a learned potential, harmonic, on a structure that the potential relaxed and DFT didn't run on monoclinic PtSbSi in P2_1/c, monoclinic, element: Sb finished: minimum optical mode frequency at Γ from a machine-learning force field (MLFF, imaginary modes negative) = 77 cm-1, highest zone-centre mode wavenumber from an ML force field neglecting LO/TO splitting = 445 cm-1, lowest vibrational wavenumber among modes that double the unit cell (machine-learned force field, negative when imaginary) = 45 cm-1, MLIP minimum phonon frequency ω_min (negative if imaginary, otherwise 0) = 0 cm-1, highest phonon frequency from a machine-learned interatomic potential = 445 cm-1, first moment of the normalised phonon DOS from a machine-learned potential = 207 cm-1
a learned potential, harmonic, on a structure that the potential relaxed and DFT didn't run on rhombohedral Ca2MgWO6 (calcium magnesium tungsten oxide) in R3, rhombohedral finished: minimum optical mode frequency at Γ from a machine-learning force field (MLFF, imaginary modes negative) = 30 cm-1, highest zone-centre mode wavenumber from an ML force field neglecting LO/TO splitting = 863 cm-1, lowest vibrational wavenumber among modes that double the unit cell (machine-learned force field, negative when imaginary) = 58 cm-1, MLIP minimum phonon frequency ω_min (negative if imaginary, otherwise 0) = 0 cm-1, highest phonon frequency from a machine-learned interatomic potential = 866 cm-1, first moment of the normalised phonon DOS from a machine-learned potential = 356 cm-1; vs expt.: Ca2MgWO6 (P21/c): highest zone-centre phonon = 836 cm⁻¹ (powder, Raman)
a learned potential, harmonic, on a structure that the potential relaxed and DFT didn't run on CuMg2SbS4 in R3m finished: minimum optical mode frequency at Γ from a machine-learning force field (MLFF, imaginary modes negative) = 44 cm-1, highest zone-centre mode wavenumber from an ML force field neglecting LO/TO splitting = 361 cm-1, lowest vibrational wavenumber among modes that double the unit cell (machine-learned force field, negative when imaginary) = 22 cm-1, MLIP minimum phonon frequency ω_min (negative if imaginary, otherwise 0) = 0 cm-1, highest phonon frequency from a machine-learned interatomic potential = 368 cm-1, first moment of the normalised phonon DOS from a machine-learned potential = 188 cm-1
a learned potential, harmonic, on a structure that the potential relaxed and DFT didn't run on orthorhombic Na3O4P in Pnma, orthorhombic finished: minimum optical mode frequency at Γ from a machine-learning force field (MLFF, imaginary modes negative) = 40 cm-1, lowest vibrational wavenumber among modes that double the unit cell (machine-learned force field, negative when imaginary) = -26 cm-1, MLIP minimum phonon frequency ω_min (negative if imaginary, otherwise 0) = -34 cm-1, highest phonon frequency from a machine-learned interatomic potential = 1132 cm-1
a learned potential, harmonic, on a structure that the potential relaxed and DFT didn't run on monoclinic Al2O8Si2Sr in P2_1, monoclinic, element: Sr finished: minimum optical mode frequency at Γ from a machine-learning force field (MLFF, imaginary modes negative) = 51 cm-1, highest zone-centre mode wavenumber from an ML force field neglecting LO/TO splitting = 1138 cm-1, lowest vibrational wavenumber among modes that double the unit cell (machine-learned force field, negative when imaginary) = 46 cm-1, MLIP minimum phonon frequency ω_min (negative if imaginary, otherwise 0) = 0 cm-1, highest phonon frequency from a machine-learned interatomic potential = 1179 cm-1, first moment of the normalised phonon DOS from a machine-learned potential = 500 cm-1
a learned potential, harmonic, on a structure that the potential relaxed and DFT didn't run on cubic GePb7S8 in P2_13, cubic finished: minimum optical mode frequency at Γ from a machine-learning force field (MLFF, imaginary modes negative) = 25 cm-1, highest zone-centre mode wavenumber from an ML force field neglecting LO/TO splitting = 290 cm-1, lowest vibrational wavenumber among modes that double the unit cell (machine-learned force field, negative when imaginary) = 18 cm-1, MLIP minimum phonon frequency ω_min (negative if imaginary, otherwise 0) = 0 cm-1, highest phonon frequency from a machine-learned interatomic potential = 291 cm-1, first moment of the normalised phonon DOS from a machine-learned potential = 136 cm-1
PET-MAD, harmonic, on a structure that the potential relaxed and DFT didn't run on monoclinic FLuO3Zr in P2_1, monoclinic finished: minimum optical mode frequency at Γ from a machine-learning force field (MLFF, imaginary modes negative) = 92 cm-1, highest zone-centre mode wavenumber from an ML force field neglecting LO/TO splitting = 688 cm-1, lowest vibrational wavenumber among modes that double the unit cell (machine-learned force field, negative when imaginary) = 64 cm-1, MLIP minimum phonon frequency ω_min (negative if imaginary, otherwise 0) = 0 cm-1, highest phonon frequency from a machine-learned interatomic potential = 729 cm-1, first moment of the normalised phonon DOS from a machine-learned potential = 329 cm-1
PET-OMAD, harmonic, on a structure that the potential relaxed and DFT didn't run on Cs2BaO2 in Ibam, element: Ba finished: minimum optical mode frequency at Γ from a machine-learning force field (MLFF, imaginary modes negative) = -18 cm-1, highest zone-centre mode wavenumber from an ML force field neglecting LO/TO splitting = 363 cm-1, lowest vibrational wavenumber among modes that double the unit cell (machine-learned force field, negative when imaginary) = -16 cm-1, MLIP minimum phonon frequency ω_min (negative if imaginary, otherwise 0) = -18 cm-1, highest phonon frequency from a machine-learned interatomic potential = 389 cm-1
a learned potential, harmonic, on a structure that the potential relaxed and DFT didn't run on cubic Sc4Mo3Ge (scandium molybdenum germanide) in Im-3m, cubic finished: minimum optical mode frequency at Γ from a machine-learning force field (MLFF, imaginary modes negative) = -56 cm-1, highest zone-centre mode wavenumber from an ML force field neglecting LO/TO splitting = 269 cm-1, lowest vibrational wavenumber among modes that double the unit cell (machine-learned force field, negative when imaginary) = -56 cm-1, MLIP minimum phonon frequency ω_min (negative if imaginary, otherwise 0) = -57 cm-1, highest phonon frequency from a machine-learned interatomic potential = 269 cm-1
a learned potential, harmonic, on a structure that the potential relaxed and DFT didn't run on monoclinic Sr4Cu8P15 (strontium copper phosphide) in C2/c, monoclinic, element: Sr finished: minimum optical mode frequency at Γ from a machine-learning force field (MLFF, imaginary modes negative) = 48 cm-1, highest zone-centre mode wavenumber from an ML force field neglecting LO/TO splitting = 467 cm-1, lowest vibrational wavenumber among modes that double the unit cell (machine-learned force field, negative when imaginary) = 45 cm-1, MLIP minimum phonon frequency ω_min (negative if imaginary, otherwise 0) = 0 cm-1, highest phonon frequency from a machine-learned interatomic potential = 467 cm-1, first moment of the normalised phonon DOS from a machine-learned potential = 220 cm-1
a learned potential, harmonic, on a structure that the potential relaxed and DFT didn't run on tetragonal Rh5CdZnIn37 intermetallic in P4, tetragonal finished: minimum optical mode frequency at Γ from a machine-learning force field (MLFF, imaginary modes negative) = -6 cm-1, highest zone-centre mode wavenumber from an ML force field neglecting LO/TO splitting = 205 cm-1, lowest vibrational wavenumber among modes that double the unit cell (machine-learned force field, negative when imaginary) = -6 cm-1, highest phonon frequency from a machine-learned interatomic potential = 207 cm-1
a learned potential, harmonic, on a structure that the potential relaxed and DFT didn't run on Zr2OsH6 in Fm-3m, element: H finished: minimum optical mode frequency at Γ from a machine-learning force field (MLFF, imaginary modes negative) = 119 cm-1, highest zone-centre mode wavenumber from an ML force field neglecting LO/TO splitting = 1775 cm-1, lowest vibrational wavenumber among modes that double the unit cell (machine-learned force field, negative when imaginary) = -122 cm-1, MLIP minimum phonon frequency ω_min (negative if imaginary, otherwise 0) = -122 cm-1, highest phonon frequency from a machine-learned interatomic potential = 1775 cm-1